First-principles data

With HSE06, we obtain for Mn2CoGe (#216) ((001) in-plane biaxial strain of -3%) (remark: doubtful: the run may have ended in a false, metastable or unconverged electronic or spin state) a net magnetic moment μ of 2.25 μB per atom. Measurements on unstrained Mn2CoGe (F-43m) find a saturation moment per atom of 0.7475 μB (polycrystal, 5 K, SQUID).
With HSE06, we obtain for Gd3ScN (#221) a net magnetic moment μ of 4.87 μB per atom.